hcp Ru (P63/mmc), +3% uniaxial strain along [0001] by HSE06 -> calculated band gap 0.0 eV; vs expt.: unstrained Ru (P63/mmc): band gap 0 eV (a metal, no gap)
Lu₂CN₂O₂ (P-3m1, #164) by HSE06 -> calculated band gap 5.2 eV
Zn₂STe (P3m1, #156) by GAM -> calculated band gap 0.5 eV; vs expt.: ZnS0.5Te0.5 (alloy): band gap 2.36 eV
FeCo₂Ga (Fm-3m, #225), +1.5% strain applied along the [111] axis by PBEsol -> calculated band gap 0.0 eV; vs expt.: unstrained FeCo2Ga (Fm-3m): band gap 0 eV (metallic, no gap)
Cu₂MgSiSe₂Te₂ (C2, #5) by evGW0@r2SCAN -> calculated band gap 1.5 eV
CsYCdSe₃ (Cmcm, #63) by HSE06 -> calculated band gap 3.1 eV; vs expt.: optical gap 2.54 eV (for light along the 11.1 Å axis, at an unstated temperature, by optical absorption, on a single crystal)
ZrAuIn (F-43m, #216) by HSE06 -> calculated band gap 0.7 eV
RbK₄AuBi₂ (R-3m, #166) by WC -> calculated band gap 0.3 eV
3R-MoS2 (R3m) by r2SCAN+D3(BJ) -> calculated band gap 1.0 eV
SrCu₂SiSSe₃ (P1, #1) by HSE06 -> calculated band gap 2.2 eV
KTlS (P3m1, #156) by DD-r2SCANH -> calculated band gap 2.8 eV
PtNiGe₂Si₂ (R-3m, #166), +1.2% strain applied along the [0001] axis by r2SCAN+SOC -> calculated band gap 0.0 eV
InGa₄PAs₄ (R3m, #160), at p = 2 GPa by GW (G0W0 from HSE06) -> calculated band gap 1.4 eV
ZrS2 (Pbca) by HSE06 -> calculated band gap 1.8 eV; vs expt.: ZrS2 (C6, P-3m1): band gap 1.68 eV (indirect)
Si7C5 (P31m) by HSE06 -> calculated band gap 2.3 eV
CaLu₂SbN (P4/mmm, #123) by SG4 -> calculated band gap 0.0 eV